Simulation summary

an independent-particle absorption spectrum (r²SCAN+D4, shifted to HSE06's gap) predicts that beta-P₄S₅ (gap: HSE06, wavelength: 589, thickness: 500) has a calculated energy of the absorption threshold above the fundamental gap of 0.02 eV, a spread of the absorption onset energy E_onset between polarisations of 0.04 eV, a linear absorption coefficient at a wavelength of 589 nm of 0.00 per μm, a theoretical maximum solar cell efficiency for a film 500 nm thick of 2.7 %, a n at 589 nm of 2.60 and a 589 nm birefringence of 0.264.
PBEsol+DMFT at 600 K, paramagnetic predicts that cubic quadruple perovskite Mn₇LaO₁₂ has a largest equal-time local moment along one axis in DMFT of 4.03 Bohr magnetons, a maximum persistent local magnetic moment along one axis in the paramagnetic state (DMFT) of 4.0 Bohr magnetons and a PM-state E_gap (DMFT) of 0.0 eV.
r²SCAN predicts that the rubidium sodium arsenide RbNa₂As (Fm3̄m, No. 225) has a mean atomic volume of 26.3 Å^3/atom.
PBE gives KMnF4 (P-1) a total magnetic moment per atom of 0.67 μB per atom.
PBE+U gives ilmenite MnNiO₃ a mass per unit volume of 5.39 g/cm³.
r²SCAN gives EuSc3O5 (Cmcm) a calculated bandgap energy of 0.00 eV.
r²SCAN predicts that CsCl-type AuMg has a mean atomic volume of 17.5 Å^3/atom. Experimentally, it has a volume of 17.48 Å³/atom (diffraction).
r²SCAN+rVV10 predicts that Cd₂Ba₃Sb₂Te₂ (R3̄m, No. 166) has an E_form of -1.31 eV atom⁻¹.